DFT results

## γ-Ni31Si12
r2SCAN+D4 results
elastic stiffness constant C33: 344 GPa
elastic stiffness constant C44: 67.9 GPa
elastic stiffness constant C66: 81.7 GPa

## zincblende cadmium monosulfide, geometry optimized with r2SCAN
AFQMC, under hydrostatic pressure results
remark: in a supercell of 8 atoms, carried to the infinite crystal by the RPA
bulk modulus K: 66 GPa
expt.: CdS (P63mc): bulk modulus = 59 GPa

## EuWO4 in I41/a
r2SCANh results
computed Eg (direct): 1.21 eV

## YCd4O(BO3)3 in Cm, geometry optimized with r2SCAN
DD-RSH-CAM with spin-orbit coupling results
computed Eg (direct): 5.48 eV

## CaCu5-type lanthanum pentanickel
revPBE+D3 results
G_iso: 70.1 GPa
tensile modulus (isotropic): 182 GPa
Poisson's ratio (polycrystalline average): 0.298
elastic stiffness constant C11: 230 GPa
elastic stiffness constant C12: 114 GPa
elastic stiffness constant C13: 93.3 GPa
expt.: shear modulus = 59.2 GPa (ultrasound), Young's modulus = 162.8 GPa (0 K, resonant ultrasound), Poisson's ratio = 0.31 (ultrasound), C11 = 190 GPa (hexagonal), C12 = 96.9 GPa (hexagonal), C13 = 84.8 GPa (hexagonal)

## potassium red bronze (KMo3O9), geometry optimized with r2SCAN
G0W0 from PBE results
computed band gap Eg: 1.3 eV

## YCu2 in Imma
r2SCAN+D4 results
heat of formation: -0.2 eV atom⁻¹

## rocksalt lanthanum mononitride in Fm-3m
AM05 results
mean atomic volume: 18 Å3/atom
expt.: volume = 18.62 Å³/atom (diffraction)

## KBiSe2 in R-3m
r2SCAN+rVV10 results
heat of formation: -0.9 eV atom⁻¹

## iridium(IV) selenide in Pnma
PBE results
lattice parameter a: 21.245 Å
lattice parameter b: 3.800 Å
cell length c: 6.015 Å
expt.: a = 20.94, b = 3.74, c = 5.93 Å (diffraction, on the paper's own axes)

## γ-copper monoiodide in F-43m
revTPSS results
bulk modulus K: 43 GPa
expt.: bulk modulus = 35.5 GPa

## LaAu2Ge2 in I4/mmm
optB86b-vdW results
longitudinal wave velocity vl: 3.59 km s⁻¹
transverse elastic wave velocity: 1.75 km s⁻¹
Debye temperature θD: 211 K

## Bi7O5F11 in C2
r2SCAN+rVV10 results
mean atomic volume: 15 Å3/atom
expt.: volume = 14.85 Å³/atom (293 K, diffraction)

## palladium in Fm-3m
LDA results
Pd spin magnetic moment ms: 0.00 μB

## Na2ZnGe2S6 in Cc, geometry optimized with r2SCAN
DD-RSH-CAM with spin-orbit coupling results
computed band gap Eg: 4.5 eV
expt.: band gap = 3.25 eV

## niobium tin carbide MAX phase in P63/mmc
optB86b-vdW results
mean atomic volume: 16 Å3/atom

## MgO in Fm-3m
vdW-DF-cx results
TO phonon frequency at Γ: 385 cm-1
expt.: zone-centre TO phonon = 401 cm⁻¹ (295 K, from oscillator fit to reflectance, infrared reflectance)

## Tm2CdS4 in Fd-3m
PBE results
lattice parameter a: 11.183 Å
expt.: a = 11.1 Å (spinel)

## chromium germanium carbide MAX phase
LAK results
lattice parameter a: 3.055 Å
cell length c: 12.382 Å
expt.: a = 2.95 Å (powder, X-ray diffraction)

## rocksalt magnesium monosulfide in Fm-3m
vdW-DF2 results
G_iso: 48.0 GPa
tensile modulus (isotropic): 117 GPa
Poisson's ratio (polycrystalline average): 0.216
elastic stiffness constant C11: 119 GPa
elastic stiffness constant C12: 43.1 GPa
elastic stiffness constant C13: 43.1 GPa

## A15 V3Ir
rev-vdW-DF2 results
heat of formation: -0.5 eV atom⁻¹

## NaCl-type ytterbium(III) phosphide
BLYP results
heat of formation: -1.2 eV atom⁻¹

## dipotassium peroxide in Cmce
HSE06 results
heat of formation: -1.0 eV atom⁻¹
expt.: formation enthalpy = -495.8 kJ/mol (298 K)

## α-MgH2 in P42/mnm
PBE0 results
lattice parameter a: 4.487 Å
cell length c: 2.999 Å
expt.: a = 4.518, c = 3.023 Å (300 K, synchrotron powder XRD)